First-principles data

V2CoRu (space group P4/mmm, no. 123) / DFT-HSE06 / calculated energy band gap 0.0 eV
LaY2B6 (space group R-3m, no. 166) / HSEsol / calculated energy band gap 0.0 eV
NiCu2Al (space group I-4m2, no. 119) / DFT-r2SCAN / calculated energy band gap 0.0 eV
Y2RuF2 (space group I4/mmm, no. 139), (100) face, film thickness 7.0 Å / vdW-DF-C09 / calculated energy band gap 0.0 eV
Cs2AgCuBr5Cl (space group I4mm, no. 107) / DFT-HSE06 (remark: doubtful) / calculated energy band gap 0.4 eV
Co6Cu (space group C2/m, no. 12) / DFT-HSE06 / calculated energy band gap 0.0 eV
Ti2NiAu (space group P4mm, no. 99), (110) face, film thickness 6.7 Å / HISS / calculated energy band gap 0.0 eV
Ca4Pt3 (space group R-3m) / DFT-HSE06 / calculated energy band gap 0.0 eV
SnSTe (space group P21/m, no. 11) / DFT (LDA) / calculated energy band gap 0.0 eV
Sc4C2SSe (space group P-6m2), (11-20) surface, 3.4 Å film / DFT (LDA) / calculated energy band gap 1.3 eV
ZrSnSe4 (space group P21/m) / HSE06+D3 / calculated energy band gap 1.3 eV
ScHfTi2Sb2 (space group I4mm, no. 107) / DFT-HSE06 / calculated energy band gap 0.0 eV
LaCN2F (space group P21/m, no. 11) / DFT-HSE06 / calculated energy band gap 4.2 eV
TiPt2 (space group Immm, no. 71) / HSE03+SOC / calculated energy band gap 0.0 eV
MnAs2F12 (space group P-1, no. 2), free-standing 2D crystal, 2-layer stack / DFT-r2SCAN / calculated energy band gap 3.3 eV
Pb4CdTe3S2 (space group Imm2, no. 44) / DFT-HSE06 / calculated energy band gap 0.7 eV
Pb4SSeTe2 (space group Cm, no. 8), (010) face, film thickness 8.8 Å / DFT-HSE06 / calculated energy band gap 1.4 eV
TaIr (space group I41/amd, no. 141), (001) face, film thickness 10.4 Å / DFT-r2SCAN / calculated energy band gap 0.0 eV
Cr2Pd2C (space group R-3m) / HSEsol / calculated energy band gap 0.0 eV
CaH4O2Cl2 (space group C2/m, no. 12) / DFT-HSE06 / calculated energy band gap 7.1 eV
hexagonal Ho2O3 / DFT-PBEsol (remark: not the ground state) / calculated energy band gap 0.4 eV [measured: Ho2O3 (Ia-3): band gap = 5.3 eV]
Sc2PdCuAl4 (space group Amm2, no. 38) / DFT-HSE06 / calculated energy band gap 0.0 eV
BiSb3Te6 (space group Imm2) / HSE12s / calculated energy band gap 0.0 eV [measured: BiSb3Te6 (alloy, R-3m): band gap = 0.17 eV (FTIR absorption edge)]
TiVSi4 (space group C2/m, no. 12), (001) face, film thickness 7.1 Å / DFT (LDA) / calculated energy band gap 0.0 eV